Calculated properties

We ran r2SCAN on Fe1 Ge2 La2 Ru1 [P2₁/m] (superlattice, 2/2 stacking) and found that its bulk modulus B0 is 69 GPa.
When a two-dimensional structure of cadmium bromide (bilayer, 0° twist, Br atop Br) is calculated with r2SCAN+D3(BJ), the bilayer binding energy is 0.117 J/m2.
When Ag1 Au1 Fr1 K1 Te2 [P3̄m1] (superlattice, 2/2 stacking) is calculated with PET-MAD-S 1.6 (machine-learned potential), the VRH shear modulus G is 13.17 GPa, the modulus of elasticity (Hill average) is 33.88 GPa, the elastic stiffness constant C11 is 64.51 GPa, the elastic stiffness constant C12 is 32.11 GPa, the elastic stiffness constant C13 is 11.71 GPa and the elastic stiffness constant C33 is 28.04 GPa.
When As2 Cu1 La1 Na1 Ni1 [P3m1] (superlattice, 1/1 stacking) is calculated with r2SCAN, the ρ is 5.901 g/cm³, the mean NN distance is 2.621 Å, the unit cell dimension a is 4.103 Å, the c is 8.377 Å, the mean bond length at the Na site for 12-fold coordination is 3.157 Å and the mean bond length at the La site for 12-fold coordination is 3.167 Å.
When tetragonal germanium dioxide is calculated with PBEsol (remark: doubtful: two programs disagree under PBEsol), the bulk modulus B0 is 231 GPa. When it is measured, the bulk modulus is 259 GPa (single crystal, ultrasonics).
When Hf2TaWSi2 [Pmn21] (2 + 2 superlattice) is calculated with r2SCAN, the ρ is 12.72 g/cm³, the mean NN distance is 2.607 Å, the unit cell dimension a is 3.534 Å, the length of lattice vector b is 6.925 Å, the c is 8.298 Å and the mean bond length at the W site for 6-fold coordination is 2.649 Å.
We ran BEEF-vdW on InGaV2O8 [P2] (1 + 1 superlattice) and found that its cell volume per atom is 10.9 Å^3/atom.
We ran AK13 on w-aluminum nitride and found that its hole effective mass (harmonic mean over directions) is 0.807 m_e.
When Ag1 H4 Li3 Se4 [P2] is calculated with r2SCAN, the electron band mass is 0.38 m_e.
We ran PBEsol on CaCoRuSiGe [P4mm] (1 + 1 superlattice) and found that its formation energy from the elements is -0.58 eV atom⁻¹.
We ran PET-OMat-S (machine-learned potential) on Ba1 Co1 P2 Rh1 [I4̄m2] and found that its formation energy from the elements is -0.89 eV atom⁻¹.
When C3 N6 Sc2 [C2/m] is calculated with LDA, the theoretical bandgap energy is 1.62 eV.
When MnB2 [P6/mmm] is calculated with LDA (remark: not the ground state), the cell volume per atom is 7.1 Å^3/atom. In experiments on it, the volume is 7.93 Å³/atom (diffraction).
When BaSrCaMg [P4mm] (1 + 1 superlattice) is calculated with PBEsol, the bulk modulus B0 is 16 GPa.
When ordered PbSe₀.₅S₀.₅ [P4/mmm] (superlattice, 3/3 stacking) is calculated with PBEsol (remark: doubtful: the k-mesh, or the interpolation on it, may be too coarse), the cell volume per atom is 27.0 Å^3/atom.
We ran PET-OMat-S (machine-learned potential) on Cu1 Ni5 Sb2 [R3̄m] and found that its cell volume per atom is 13.1 Å^3/atom.
We ran PBEsol on Fe6 Ir1 Ru1 [P3̄m1] (superlattice, 2/2 stacking) and found that its cell volume per atom is 10.8 Å^3/atom.
When Ni2MnFe [Pmmm] (3 + 3 superlattice) is calculated with r2SCAN-L (remark: doubtful: it includes the strain energy of another functional's geometry), the formation energy from the elements is -0.02 eV atom⁻¹.
When Au1 Cu1 Ga4 In2 La2 [Pmm2] (superlattice, 1/1 stacking) is calculated with vdW-DF, the density of states N(E) averaged over approximately EF ± 0.4 eV is 0.332 states/eV per atom.
When Fe1 Li1 Sn1 Ta1 [F4̄3m] is calculated with PBEsol, the electron band mass is 0.48 m_e.
When Au1 Pd1 [R3̄m] (superlattice, 4/4 stacking) is calculated with r2SCAN-L, the density of states N(E) averaged over approximately EF ± 0.4 eV is 0.835 states/eV per atom.
When C2 Mg2 Mo2 Ti1 Zr1 [P3m1] (superlattice, 2/2 stacking) is calculated with PBEsol, the theoretical bandgap energy is 0.00 eV.
When Mg2Zn2S2SeTe [Pm] (2 + 2 superlattice) is calculated with PBEsol, the formation energy from the elements is -0.90 eV atom⁻¹.
When ScAlTe2 [P-3m1] (4 + 4 superlattice) is calculated with PBEsol, the cell volume per atom is 24.7 Å^3/atom.
We ran HSE06 on Bi1 Rh2 S2 Sb1 [P2₁] (superlattice, 2/2 stacking) and found that its mean bond length at the Sb site for 4-fold coordination is 2.566 Å and its mean bond length at the Bi site for 4-fold coordination is 2.630 Å.
We ran PET-OMat-S (machine-learned potential) on TaNbMn2Ni4 [P4/nmm] (2 + 2 superlattice) and found that its bulk modulus B0 is 121 GPa.
We ran rev-vdW-DF2 on a two-dimensional structure of Hf1 S1 Se1 (bilayer, one layer rotated by 180°, Se directly above S) (remark: doubtful) and found that its electron affinity is 5.21 eV.
When Cu2 Sc3 [P3̄m1] is calculated with PBEsol, the formation energy from the elements is -0.09 eV atom⁻¹.
We ran PBEsol+DMFT on Ag4 Al2 Mn1 Zn1 [P4/mmm] and found that its maximum long-time d-shell magnetic moment in the paramagnetic phase is 3.518 μ_B and its maximum equal-time d-shell moment is 3.642 μ_B.
We ran r2SCAN on Co1 Mn1 Ni1 Pd1 [R3m] (superlattice, 1/1 stacking) and found that its total magnetic moment per atom is 1.70 μB/atom.
When Ca1 O3 Sr1 V1 [P2/m] (superlattice, 1/1 stacking) is calculated with r2SCAN+D3(BJ) (remark: not the ground state), the largest on-site spin moment is 2.450 μ_B.
We ran PBEsol on Co1 Mo2 Ni1 [Pmm2] and found that its bulk modulus B0 is 275 GPa.